Simulation summary

AlBN2 in #160, -2% equibiaxial strain in (11-20); DFT-PBEsol; strain normal to the (11-20) plane: 1.356 %
MoSi3C4 in P3m1; GFN1-xTB (tight binding); volume: 12.0 Å³/atom
rock-salt NaBr in #225, -2% uniaxial deformation along [001]; GW (G0W0@LDA); calculated band gap: 6.58 eV; vs experimental value: unstrained NaBr (NaCl structure, Fm-3m): band gap 7.5 eV
ordered Mg0.5Zn0.5Te in #115, ε_biax = -4.5% in the (001) plane, all other strains zero; DFT-PBE; energy relative to the unstrained cell: 38.11 meV/atom; mean in-plane stress, positive in tension: -4.586 GPa
AlB2P2As in #119; r2SCAN+D4; calculated band gap: 0.87 eV
CuMo in #129; DFT-PBEsol; lowest optical phonon at the zone centre (negative if imaginary): 75.07 cm⁻¹
GaLiAs in #194; PET-OMAD-S (machine-learned potential); lowest optical phonon at the zone centre (negative if imaginary): 71.64 cm⁻¹
CsCl-type LiAg in Pm-3m; DFT (LDA); volume: 14.3 Å³/atom; vs experimental value: volume 15.90 Å³/atom (diffraction)
ZnO in F-43m, +1.5% biaxial strain in the (001) plane; Tersoff (force field); volume: 11.9 Å³/atom; vs experimental value: unstrained ZnO (P63mc): volume 11.80 Å³/atom (diffraction)
ordered Rb0.75Na0.25Br in #221; DFT (LDA); mean electron effective mass: 0.36 m_e
ordered CdSe0.25Te0.75 in #115; DFT-PBEsol; shear modulus (Hill average): 14.45 GPa; Young's modulus (Hill average): 39.08 GPa; elastic constant C11: 68.33 GPa; elastic constant C12: 26.72 GPa; elastic constant C13: 38.18 GPa
Heusler AlCu2Hf in #225; DFT-PBEsol (remark: without LO-TO splitting); highest zone-center phonon frequency: 263 cm-1
α-Pt2Si, pressure: 1.5 GPa; DFT-PBEsol; density of states within about 0.2 eV of the Fermi level: 0.247 states/eV per atom; mean Fermi velocity: 10.50 10⁵ m/s; Drude plasma energy (mean over directions): 7.248 eV; Drude plasma energy (in the basal plane): 6.044 eV; Drude plasma energy (along c): 9.195 eV; resistivity times mean free path, ρλ (mean over directions): 10.88 10⁻¹⁶ Ω m²
ordered Sc0.5Ga0.5N in #166, +2% equibiaxial strain in (0001); DFT-PBEsol; strain normal to the (0001) plane: -0.956 %
rock-salt BaS, +0.8% equibiaxial strain in (001); DFT-PBEsol; lowest optical phonon at the zone centre (negative if imaginary): 137.1 cm⁻¹; mean lattice thermal conductivity at 300 K: 6.289 W/(m K); lattice thermal conductivity across the c axis at 300 K: 6.031 W/(m K); lattice thermal conductivity along the c axis at 300 K: 6.807 W/(m K); mean lattice thermal conductivity at 300 K with a single isotope of each element: 6.318 W/(m K)
BN in #216, pressure: 4 GPa; GFN1-xTB (tight binding); mean electron effective mass: 0.93 m_e
Y2C in #166, +4.5% equibiaxial strain in (0001); DFT-PBE; density of states within about 0.2 eV of the Fermi level: 1.050 states/eV per atom; mean Fermi velocity: 1.813 10⁵ m/s; energy relative to the unstrained cell: 49.03 meV/atom; mean in-plane stress, positive in tension: 7.075 GPa
GaBPSb in #156, ε_biax = +4.5% in the (0001) plane, all other strains zero; PBE0@PBE; calculated smallest direct gap: 1.477 eV
AgAl3 in #123; DFT-r2SCAN; elastic constant C13: 54.83 GPa; elastic constant C33: 174.3 GPa; elastic constant C44: 44.56 GPa; Drude plasma energy (mean over directions): 9.433 eV; Drude plasma energy (in the basal plane): 10.14 eV; Drude plasma energy (along c): 7.835 eV
Cu2NbTi in #47; DFT-r2SCAN; volume: 14.4 Å³/atom
NbN in #186; DFT-PBE (remark: doubtful: it includes the strain energy of another functional's geometry); formation energy: -0.78 eV/atom; vs experimental value: NbN (phase not stated): formation enthalpy -59 kcal/mol (298 K)
L12 Cu3Pd, +1.6% equibiaxial strain in (001); CHGNet 0.3.0 (machine-learned potential); volume: 12.9 Å³/atom; vs experimental value: unstrained Cu3Pd (Pm-3m): volume 12.56 Å³/atom (diffraction)
wurtzite CdTe in #186; PBEsol on HSE06 bands + spin-orbit coupling; electron mobility at 300 K (mean over directions): 1277 cm²/(V s); electron mobility at 300 K (in the basal plane): 1257 cm²/(V s); electron mobility at 300 K (along c): 1317 cm²/(V s); hole mobility at 300 K (mean over directions): 91.80 cm²/(V s); hole mobility at 300 K (in the basal plane): 103.3 cm²/(V s); hole mobility at 300 K (along c): 68.88 cm²/(V s); vs experimental value: CdTe (F-43m): electron mobility 1050 cm²/(V s) (295 K), hole mobility 100 cm²/(V s) (300 K, undoped); CdTe (phase not stated): electron mobility 1050 cm²/(V s) (298 K, intrinsic, nominal value), hole mobility 100 cm²/(V s) (300 K, pure material, phonon-limited); CdTe (zincblende, F-43m): hole mobility 104 cm²/(V s)
Ge2Sn in #141; PET-OMAD-S (machine-learned potential) (remark: without LO-TO splitting); highest zone-center phonon frequency: 244 cm-1